- Ca4P2ClBr (space group P2/m, No. 10): GAM (remark: doubtful) electron band mass 0.56 m_e
- Mg2CoSn (space group P63/mmc, No. 194), +2% uniaxial strain along [11-20]: r²SCAN calculated electronic band gap 0.00 eV
- Lu2AgSn (space group Fm-3m): AM05 E_form -0.45 eV per atom
- Sc2RuIn (space group P4/mmm, No. 123), at 1.5 GPa: r²SCAN lattice parameter along the a axis 3.287 Å, c 7.058 Å, density 6.659 g/cm^3, ⟨d_NN⟩ 2.846 Å, shortest Ru–X distance (X in the first shell) 2.766 Å, maximum distance from Ru to its first-shell neighbors 2.766 Å [measured: Sc2RuIn (P4/mmm) at ambient pressure: a = 3.303, c = 7.052 Å (293 K, diffraction)]
- SrZnWO5 (space group C2/c, No. 15): EV93 calculated lowest direct band-gap energy E_dir 2.873 eV
- TlRbSe (space group F-43m): BEEF-vdW E_form -0.73 eV per atom
- CuPdAs (space group F-43m): GGA-PBEsol softest optical mode frequency at q = 0 (negative if unstable) 134.4 cm^-1
- Pb4SnS4Se (space group R-3m, No. 166), -1% biaxial strain in the (0001) plane: PET-MAD-S 1.6 (machine-learned potential) average volume per atom 26.7 Å³ per atom
- Sc2AgSn (space group Fm-3m): vdW-DF-cx (remark: without LO-TO splitting) highest Γ-point phonon frequency 216 cm^-1
- ZrTiTa2Nb4Ge4 (space group I4mm, No. 107): r2SCAN-L E_form -0.42 eV per atom
- RhRu2Al3 (space group P4/mmm, No. 123): r2SCAN-L average volume per atom 13.4 Å³ per atom
- MgCd2Zn3S6 (space group P3m1): DFT-LDA average volume per atom 20.9 Å³ per atom